Task: estimate the r2SCAN+U result for Ce₆RuBr₁₀ (P1̄).
Answer: average volume per atom 36 Å³ per atom

Task: estimate the r²SCAN result for Rb₂AsO₃F (Pnma).
Answer: average volume per atom 20 Å³ per atom

Task: estimate the r²SCAN result for BaRh2In (R-3m).
Answer: average volume per atom 26 Å³ per atom

Task: estimate the r2SCAN+rVV10 result for Fr₂LiYBr₆ (Fm3̄m).
Answer: average volume per atom 34 Å³ per atom

Q: What does r2SCAN+rVV10 give for C₇H₈N₂O (P2₁)?
A: The average volume per atom is 9 Å³ per atom.
Experimentally, it has a volume of 9.45 Å³/atom (100 K, diffraction).

Q: What does r2SCAN+rVV10 give for CsBe₂SbBr₈ (R3̄)?
A: The average volume per atom is 30 Å³ per atom.

Q: What does r2SCAN+rVV10 give for Ca₂PbUS₆ (R3)?
A: The average volume per atom is 26 Å³ per atom.

Q: What does r2SCAN+U give for MnP3O9 (P212121)?
A: The average volume per atom is 12 Å³ per atom.
As measured, MnP3O9 (Pccn) has a volume of 12.66 Å³/atom (diffraction).

Q: What does r2SCAN+rVV10 give for Y₈GeSb₅ (I4̄)?
A: The average volume per atom is 27 Å³ per atom.

Task: estimate the r2SCAN+U result for Mn2GaO4 (P4122).
Answer: average volume per atom 11 Å³ per atom

Q: What does r2SCAN+rVV10 give for C₁₈H₁₆O₃ (P2₁)?
A: The average volume per atom is 9 Å³ per atom.

Task: estimate the r2SCAN+rVV10 result for Li2TlBr3 (P-4m2).
Answer: average volume per atom 27 Å³ per atom

Q: What does r2SCAN+rVV10 give for C₁₂H₈CdN₂O₃S₂ (P1̄)?
A: The average volume per atom is 11 Å³ per atom.

Task: estimate the r2SCAN+U+rVV10 result for TlAgMnI₄ (I4̄).
Answer: average volume per atom 38 Å³ per atom

Q: What does r²SCAN give for MgTiNb (Cmme)?
A: The average volume per atom is 19 Å³ per atom.

Q: What does r²SCAN give for LiScNiGe (F-43m)?
A: The average volume per atom is 14 Å³ per atom.